DFT results

When ordered Hg0.8Cd0.2O (C2) is calculated with r²SCAN+rVV10, the shear modulus μ is 20 GPa and the tensile modulus is 53 GPa.
When Na5Co2F12 (P1) is calculated with r²SCAN+U (remark: the magnetic order is undecided), the maximum atomic magnetic moment μ_max is 3.13 Bohr magnetons, the magnetisation μ0M is 0.15 T and the magnetic energy difference ΔE = E_other − EFM (lowest-energy other order) is -1 meV per magnetic atom.
When PbReO4F (P2_1) is calculated with evGW0, the computed band gap is 5.70 eV.
We ran the learned potential PET-OMATPES, at its own relaxed structure and not DFT's on Gd7SbTe6I6 (R-3) and found that its MLIP-relaxed volume is 39.69 Å³/atom, its MLFF-predicted E_form after MLFF relaxation is -1.516 eV per atom and its MLIP energy above competing phases (MLIP-relaxed structures) is 120 meV/atom.
As measured, BiSeI (Pnma) has a formation enthalpy of -102.4 kJ/mol (powder, 298 K, EMF with an ionic-liquid electrolyte). We ran rev-vdW-DF2 on BiSeI (Pnma) and found that its E_form is -0.42 eV per atom.
When Nb2InC MAX phase (P6_3/mmc) is calculated with r²SCAN, the E_form is -0.53 eV per atom.
When K2AgFeBr6 (P2_1/c) is calculated with r²SCAN+rVV10, the maximum atomic magnetic moment μ_max is 3.89 Bohr magnetons, the magnetisation μ0M is 0.00 T and the magnetic energy difference ΔE = E_other − EFM (lowest-energy other order) is -45 meV per magnetic atom.
When V2MoO8 (Cm) is calculated with r²SCAN, the ρ_calc is 3.71 g/cm3, the energy relative to competing phases is 18 meV/atom and the cohesive energy is 5.73 eV per atom.
We ran r²SCAN on Rb3Bi2Br9 (P1) and found that its electronic dielectric permittivity εel (r2SCAN meta-GGA) is 3.29.
When MnCoB (Fmmm) is calculated with GGA-PBE, the volume is 8.8 Å³/atom.
We ran r²SCAN on Li6ZnGe2 (P3m1) and found that its volume is 14.7 Å³/atom.
We ran r²SCAN on EuIrGe (I4_1md) and found that its total magnetic moment per atom is 0.00 μB per atom.